| formula | space group | system | experimental value | functional | remark | V/N [Å³/atom] |
|---|---|---|---|---|---|---|
| tetragonal niobium pentafluoride | P4/n, #85 | under an applied pressure of 6 GPa | NbF5 (C2/m) at ambient pressure: volume 14.72 Å³/atom (diffraction) | rev-vdW-DF2 | - | 11.6 |
| tetragonal Co$_2$AlCu | P4mm, #99 | - | - | PET-OMat-S (machine-learned potential) | - | 11.8 |
| Ag2BeS4Si | #1 | - | - | r²SCAN | - | 19.2 |
| cubic Ni$_2$AgPb | Fm$\bar{3}$m, #225 | - | - | DFT-LDA | - | 14.3 |
| Pb2LiCuS2F2 | P-4m2 | - | - | GGA-PBEsol | - | 16.7 |
| trigonal La$_2$STeH$_2$ | P$\bar{3}$m1, #164 | under uniaxial strain of +2% in the [1$\bar{1}$00] direction | - | r²SCAN | - | 20.7 |
| cubic TaCo | Pm$\bar{3}$m, #221 | ε$_{biax}$ = -1% in the (001) plane | - | PET-OMat-S (machine-learned potential) | not the ground state | 14.5 |
| monoclinic NaAuTe$_2$ | C2/m, #12 | ε$_{biax}$ = +2% in the (001) plane | - | PET-OMat-S (machine-learned potential) | - | 33.6 |
| hexagonal Ti$_6$RuTeSe | P$\bar{6}$, #174 | - | - | GGA-PBEsol | - | 16.5 |
| EuRuAs | P4/nmm | - | - | r2SCAN+D3(BJ) | - | 20.5 |
| triclinic C$_7$H$_3$ClN$_2$O$_2$ | P$\bar{1}$, #2 | under uniaxial strain of +0.8% in the [010] direction | unstrained C7H3ClN2O2 (P-1): volume 12.91 Å³/atom (294 K, diffraction) | rVV10 | - | 12.1 |
| rhombohedral CaGeS$_2$O$_8$ | R$\bar{3}$m, #166 | - | - | MACE-MPA-0 (machine-learned potential) | - | 12.8 |
| rhombohedral NaAlS$_2$ | R$\bar{3}$m, #166 | - | - | PBEsol+U | - | 21.2 |
| cubic V$_4$GaS$_8$ | - | ε$_{biax}$ = +1.5% in the (001) plane | unstrained V4GaS8 (F-43m): volume 17.34 Å³/atom (diffraction) | PET-OMAD-S (machine-learned potential) | - | 16.8 |
| cubic Sc$_2$PdZn | Fm$\bar{3}$m, #225 | - | - | GGA-PBEsol | - | 17.7 |
| trigonal Ba$_3$FeTa$_2$O$_9$ | P$\bar{3}$m1, #164 | ε$_{biax}$ = -3% in the (0001) plane | - | r2SCAN+rVV10 | - | 13.0 |
| trigonal MgCdHg$_2$Te$_4$ | P3m1, #156 | - | - | r²SCAN | - | 35.1 |
| rhombohedral chromium diboride | R$\bar{3}$m, #166 | - | CrB2 (P6/mmm): volume 7.82 Å³/atom (diffraction) | r²SCAN | - | 7.8 |
| CsKInBi | R3m | at 0.5 GPa | - | MACE-MPA-0+D3(BJ) (machine-learned potential) | - | 42.2 |
| tetragonal IrPtNi$_2$Al$_4$ | I4mm, #107 | - | - | r²SCAN | - | 13.0 |
| tetragonal Pd$_5$CdSb | P4/mmm, #123 | - | - | PET-OMAD-S (machine-learned potential) | - | 16.9 |
| CSe2 | P42/mnm | started as P42/mnm | - | r2SCAN+rVV10 | - | 29.9 |
| tetragonal WTa$_5$Al$_2$ | P$\bar{4}$m2, #115 | - | - | EAM (force field) | - | 18.2 |
| rhombohedral Ga$_5$Al$_2$P$_4$Sb$_3$ | R3m, #160 | ε$_{biax}$ = +1.2% in the (10$\bar{1}$0) plane | - | PET-OMAD-S (machine-learned potential) | - | 24.0 |
| monoclinic C$_6$H$_9$N$_3$S$_2$ | P2$_1$, #4 | ε$_{biax}$ = +2.4% in the (001) plane | - | r2SCAN+D3(BJ)-ATM | - | 12.3 |
| Fe2S3 | R-3 | - | - | BEEF-vdW | - | 14.8 |
| monoclinic P$_4$SO$_6$ | P2$_1$/c, #14 | under an applied pressure of 3 GPa | - | r2SCAN+D3(BJ) | - | 13.7 |
| monoclinic CuAgGeS$_3$ | Cm, #8 | ε$_{biax}$ = -2.25% in the (001) plane | - | r²SCAN | - | 19.9 |
| monoclinic Hf$_2$Zr$_2$Se$_7$Te | Pm, #6 | under uniaxial strain of -1.5% in the [100] direction | - | BEEF-vdW | - | 28.1 |
| cubic cadmium oxide | Pm$\bar{3}$m, #221 | - | CdO (Fm-3m): volume 12.94 Å³/atom (diffraction) | PET-OMat-S (machine-learned potential) | - | 12.7 |
| tetragonal LaY$_3$Ag$_4$O$_4$ | I4mm, #107 | ε$_{biax}$ = -2% in the (100) plane | - | MACE-MPA-0 (machine-learned potential) | - | 18.8 |
| trigonal NbMoCo | P3m1, #156 | - | - | MACE-MPA-0 (machine-learned potential) | - | 15.3 |